orthorhombic Si4CGe3 [Amm2, no. 38] / PBEsol / unit-cell parameter a 3.713 Å / cell parameter along the b axis 7.472 Å / c-axis length 10.53 Å / ρ 3.892 g/cm³ / average distance from each atom to its closest neighbor 2.165 Å / shortest Ge–X distance (X in the first shell) 2.301 Å
orthorhombic PdAuSn8 [C222, no. 21] / PBEsol / unit-cell parameter a 6.463 Å / cell parameter along the b axis 11.51 Å / c-axis length 6.499 Å / ρ 8.608 g/cm³ / average distance from each atom to its closest neighbor 2.794 Å / shortest Pd–X distance (X in the first shell) 2.782 Å
trigonal Cu2CdSnO4 [P-3m1, no. 164], at 2 GPa / PBE+D3(BJ) / unit-cell parameter a 3.254 Å / c-axis length 10.88 Å / ρ 7.027 g/cm³ / average distance from each atom to its closest neighbor 2.123 Å / shortest Cu–X distance (X in the first shell) 2.047 Å / longest Cu bond length in the first coordination shell 2.047 Å
modified-fluorite ruthenium dioxide, at 3 GPa / PBEsol / unit-cell parameter a 4.803 Å / ρ 7.976 g/cm³ / average distance from each atom to its closest neighbor 1.967 Å [expt.: RuO2 (Pa-3) at ambient pressure: a = 4.859 Å (time-of-flight neutron powder diffraction); RuO2 (tetragonal, P42/mnm) at ambient pressure: density 6970 kg/m³, or 6.97 g/cm³ (298 K)]
trigonal YScInN3 [P3m1, no. 156] / PBEsol / unit-cell parameter a 3.322 Å / c-axis length 7.950 Å / ρ 6.353 g/cm³ / average distance from each atom to its closest neighbor 2.306 Å / shortest Sc–X distance (X in the first shell) 2.253 Å / longest Sc bond length in the first coordination shell 2.317 Å
rhombohedral MoNbCN [R3m, no. 160], at 3 GPa / PBE / unit-cell parameter a 3.127 Å / c-axis length 15.26 Å / ρ 8.282 g/cm³ / average distance from each atom to its closest neighbor 2.140 Å / shortest Nb–X distance (X in the first shell) 2.189 Å / longest Nb bond length in the first coordination shell 2.206 Å
rutile titanium dioxide / PBE / unit-cell parameter a 4.647 Å / c-axis length 2.968 Å / ρ 4.139 g/cm³ / average distance from each atom to its closest neighbor 1.960 Å [expt.: a = 4.58 Å (rutile), density 4.24 g/cm³ (rutile, specific gravity of mineral)]
orthorhombic ordered InP0.5As0.5 [Pmn21, no. 31], -0.5% uniaxial strain along [100] / PBE / unit-cell parameter a 4.262 Å / cell parameter along the b axis 8.585 Å / c-axis length 6.068 Å / ρ 5.019 g/cm³ / average distance from each atom to its closest neighbor 2.598 Å / shortest In–X distance (X in the first shell) 2.579 Å